Calculated properties

CuO in P63mc
functional: DFT-r2SCAN
remark: doubtful: it includes the strain energy of another functional's geometry
energy relative to the P4/nmm structure: 13.74 meV/atom

Ca2SnPBr3 in P4/mmm, +1.5% uniaxial strain along [100], other dimensions held
functional: DFT-r2SCAN
mean distance to the nearest neighbour: 2.939 Å
shortest distance from Br to its first shell of neighbours: 2.934 Å
longest distance from Br to its first shell of neighbours: 3.015 Å

WTe2, sheet
functional: PBE0@PBE
electron affinity: 3.17 eV

3R-WS2 in R3m
functional: PBE+D3(BJ)
volume: 17.4 Å³/atom
measured: volume = 17.74 Å³/atom (diffraction)

Nb2CO in R-3m, rhombohedral
functional: rSCAN
remark: doubtful: it includes the strain energy of another functional's geometry
formation energy: -1.37 eV/atom

4H-zinc sulfide, (0001) in-plane biaxial strain of -1.5%
functional: DFT-HSE06
calculated band gap: 3.22 eV
measured: unstrained ZnS (4H, P63mc): band gap = 3.85 eV

ZrGe3O8 in Immm, orthorhombic
functional: DFT-r2SCAN
formation energy: -2.24 eV/atom

Ga4P3As in Amm2
functional: GW (G₀W₀@PBE)
calculated smallest direct gap: 2.073 eV

hcp niobium
functional: PBEsol+SOC
density of states within about 0.2 eV of the Fermi level: 1.366 states/eV per atom

SbNbC2 in P63mc, hexagonal, pressure: 1 GPa
functional: PBE+D3(BJ)
remark: doubtful: the gap is so narrow that the bands may be inverted
hole mass (harmonic mean over directions): 0.399 m_e

Mn2AgAl in P4/mmm, tetragonal, AFM stacking of FM (100) layers
functional: DFT (LDA)
net magnetic moment: 0.00 μB/atom

AlBN2 in P3m1, trigonal, (0001) in-plane biaxial strain of -2.4%
functional: WC
calculated band gap: 3.64 eV

LiCrMn3O8 in P-1, triclinic
functional: DFT-PBEsol
net magnetic moment: 0.00 μB/atom

FeNiGe2 in Pmc21, orthorhombic
functional: PET-OMat-S (machine-learned potential)
formation energy: -0.17 eV/atom

CaGe2O5 in P-1, triclinic, uniaxial [010] strain of +3%, laterally clamped
functional: DFT-PBE
calculated band gap: 2.17 eV

Nb4BPTe2 in P-3m1, trigonal
functional: DFT-PBE
density of states within about 0.2 eV of the Fermi level: 0.577 states/eV per atom